Formula & Symmetry & Functional & Lattice parameter along the a axis [Å] & b-axis lattice constant [Å] & Cell parameter along the c axis [Å] & Mass density [g/cm3] & avg. NN distance r$_{NN}$ [Å] & Shortest interatomic distance d$_{min}$ [Å] & experiment \\
\hline
CdSb & Pbca, #61 & r²SCAN & 6.543 & 8.326 & 8.638 & 6.610 & 2.829 & 2.827 & a = 6.471, b = 8.253, c = 8.526 Å (quoted from Almin, on the paper's own axes), density 6.98 g/cm³ (orthorhombic) \\